Ca6Si2SO (space group C2/m) | HISS | harmonic mean of the directional hole effective masses 0.259 m0
Sc2InAlN4 (space group P3m1) | GGA-PBEsol | average electron effective mass 0.30 m0
SnGe3S4 (space group P3m1) | r²SCAN+rVV10 (remark: doubtful: it relaxed to a cell whose proportions differ from the given one's by over 8%) | lowest ω_opt(Γ) (< 0 if imaginary) 71.16 cm^-1
Cu3Au-type Ir3V, ε_[001] = -1.5%, uniaxial | HSE06 | atomic volume 14 Å^3/atom; vs measured: unstrained Ir3V (Pm-3m): volume = 13.83 Å³/atom (diffraction)
barium indium oxide Ba3In2O6 (space group I4/mmm), (110) biaxial strain, ε = -1% | GGA-PBEsol | atomic volume 17 Å^3/atom; vs measured: unstrained Ba3In2O6 (I4/mmm): volume = 17.33 Å³/atom (diffraction)
corundum-type In2O3 (space group R-3c), -0.75% biaxial strain in the (11-20) plane | r²SCAN | atomic volume 13 Å^3/atom; vs measured: unstrained In2O3 (R-3c): volume = 12.61 Å³/atom (diffraction)
NaH2N (space group P-421m), (001) biaxial strain, ε = -1.5% | rVV10 | strain-induced change in total energy 0.789 meV atom⁻¹ | mean in-plane stress (negative in compression) -0.866 GPa
cesium indium bromide CsInBr3 (space group Imm2), (001) biaxial strain, ε = -3% | r²SCAN | static dielectric constant κ 5